Calculated properties

CsCl-type LuHg [No. 221]; DFT-PBEsol; bulk modulus 82 GPa
CuSiO3 [Pmma], +3% uniaxial strain along [010]; LC-ωPBE (remark: not the ground state); computed band gap 9.03 eV; vs expt.: unstrained CuSiO3 (dehydrated dioptase, R-3): band gap = 3.52 eV (powder, 300 K, UV-VIS reflectance)